First-principles data

compound  symmetry  system  experimental value  functional  remark  result
orthorhombic TaPt2  Immm  -  TaPt2 (Cmcm): volume = 15.90 Å³/atom (diffraction)  r²SCAN  -  average volume per atom 15.8 Å3/atom
monoclinic VTeSe4  C2/m  2D form, 2 layers  -  HSE06+D3(BJ)  -  VBM depth below vacuum 5.76 eV
tetragonal Ca4PbTe5  I4/mmm  -  -  LDA  -  calculated bandgap energy 1.23 eV
tetragonal ZrNb5Ir2  P-4m2  -  -  MS2  -  D(E) averaged from about 0.4 eV below to about 0.4 eV above EF 0.674 states/eV per atom
monoclinic YScTa2Ir4Sb3P  Pm  -  -  TPSS  doubtful: it includes the strain energy of another functional's geometry  energy relative to the composition-weighted average of YScTa2Ir4Sb4 and YScTa2Ir4P4 in their Pm forms 27.40 meV per atom
orthorhombic BaMg2S3  Immm  neutral S-on-Mg antisite (SMg), 30-atom cell  -  HSE06  -  calculated maximum gap around the Fermi energy 2.827 eV; calculated HOMO-LUMO gap 2.827 eV
TaW3S3Se5  Pm  neutral S vacancy (site 1 of 3), 24-atom cell, from the pure elements  -  rVV10  -  formation energy E_f 3.20 eV
cubic Rb3AsS4  I-43m  -  -  PBEsol  -  hole effective mass (harmonic mean over directions) 1.808 m_0
hexagonal Rb2NaAs  P63/mmc  -  -  r²SCAN  -  hole effective mass (harmonic mean over directions) 0.997 m_0
Ag2CuTaTe4  P-42m  -  -  PET-OMat-S (machine-learned potential)  -  Hill shear modulus 10.14 GPa; aggregate Young's modulus Y (VRH) 26.11 GPa; elastic stiffness constant C11 37.15 GPa; elastic stiffness constant C12 12.23 GPa; elastic stiffness constant C13 12.24 GPa; elastic stiffness constant C33 36.84 GPa
rhombohedral TaMoS3Se  R3m  Br-on-Se substitution (BrSe), 1 in 4  -  MACE-MPA-0 (machine-learned potential)  doubtful: it includes the strain energy of another functional's geometry  substitution energy E_sub 0.93 eV
Ba3Au2Ge4  C2/m  -  -  r²SCAN+SOC  doubtful: it includes the strain energy of another functional's geometry  E_f -0.73 eV atom⁻¹